Calculated properties

Calculations on Mn4N in P-43m, #215 with revPBE yield a density of states N(E) averaged over approximately EF ± 0.2 eV of 1.242 states/eV per atom. Calculations on Pb2BiNbO6 in P4/mmm (at 6 GPa) with r2SCAN yield a density of states N(E) averaged over approximately EF ± 0.2 eV of 0.205 states/eV per atom. Calculations on L12 NbRu3 in Pm-3m (at 10 GPa) with PBEsol yield a density of states N(E) averaged over approximately EF ± 0.2 eV of 1.038 states/eV per atom and an average band velocity magnitude at EF of 5.192 10⁵ m/s. Calculations on Pb3SiGe4 in P-43m with PBEsol yield a density of states N(E) averaged over approximately EF ± 0.2 eV of 0.127 states/eV per atom. Calculations on Zn4Ta2O9 in P-3c1, #165 (-1% biaxial strain in the (0001) plane) with r2SCAN yield a theoretical smallest direct gap of 3.735 eV. Calculations on Sn2FeNbO6 in P4/mmm, #123 with r2SCAN yield a magnetization M of 0.48 μ_B/atom. With MACE-MPA-0 (machine-learned potential), we obtain for CdZnHf4O10 in Amm2, #38 an E_form of -3.09 eV atom⁻¹. Calculations on cubic CaTiO3 with GW (G₀W₀@PBE) yield a theoretical smallest direct gap of 3.789 eV. As measured, CaTiO3 (orthorhombic perovskite, Pnma) has a smallest direct gap of 3.5 eV (Gamma-Gamma, approximate). Calculations on Hf2NbTi2C5 in R3m (+1.5% biaxial strain in the (0001) plane) with MACE-MPA-0 (machine-learned potential) yield an atomic volume of 11.7 A^3/atom. Calculations on Ru5Ni3Ag2 in Cmmm, #65 with RPBE (remark: doubtful: it includes the strain energy of another functional's geometry) yield an E_form of 0.44 eV atom⁻¹. Calculations on a sheet of SnGeBi4Se8 with PBEsol yield a mean NN distance of 2.837 Å, a vertical height h between the lowest and highest atoms of 10.37 Å, an a-axis length of 4.096 Å, a lattice constant b of 7.111 Å and an average first-shell bond length around the Se site of 2.931 Å. With LDA, we obtain for B1 HfC an atomic volume of 12.0 A^3/atom. Calculations on GdIr2Cd2Al8 in Cmcm with PBE+U yield an E_form of -0.45 eV atom⁻¹. Calculations on AgLi7O4 in R-3m, #166 with MACE-MPA-0 (machine-learned potential) yield an atomic volume of 13.5 A^3/atom. Calculations on ordered Ga0.625Al0.375N in P3m1, #156 with PBE yield an atomic volume of 11.3 A^3/atom. Calculations on AlCu in P-1 (+2% uniaxial strain along [001]) with EAM (force field) yield an atomic volume of 13.5 A^3/atom. Experimentally, unstrained AlCu (C2/m) has a volume of 14.03 Å³/atom (diffraction). Calculations on Cd3STe2 in P3m1, #156 with PBEsol yield a theoretical density of 5.590 g/cm3, a mean NN distance of 2.667 Å, an a-axis length of 4.436 Å, a length of lattice vector c of 10.88 Å and an average distance from the Cd site to its 4 nearest neighbors of 2.723 Å. With SevenNet-0 (machine-learned potential), we obtain for TaSi4C5 in R3m, #160 a bulk elastic modulus of 203 GPa. Calculations on Mg3Sn in Pm-3m, #221 with rSCAN yield a theoretical band gap of 0.00 eV. With PBE, we obtain for Ru2PtNi in P4mm (+1.2% biaxial strain in the (001) plane) an a-axis length of 2.729 Å, a length of lattice vector c of 7.368 Å, a theoretical density of 13.80 g/cm3, a mean NN distance of 2.628 Å, a shortest Ni–X distance (X in the first shell) of 2.616 Å and a longest Ni bond length in the first coordination shell of 2.729 Å. Calculations on a sheet of GaTe with PBEsol yield a VBM depth below vacuum of 5.36 eV. With PBEsol, we obtain for ordered Cd0.8Hg0.2Se in P3m1, #156 an E_form of -0.48 eV atom⁻¹. Calculations on cubic diamond (C) (+2.4% biaxial strain in the (001) plane) with PBE yield a theoretical band gap of 3.40 eV. As measured, unstrained C (diamond, Fd-3m) has a band gap of 5.47 eV (300 K). With BLYP, we obtain for MoSi2 in Fm-3m, #225 an E_form of 0.46 eV atom⁻¹. In the lab, MoSi2 (I4/mmm) shows a formation enthalpy of -134 kJ/mol, or -0.463 eV/atom (298 K).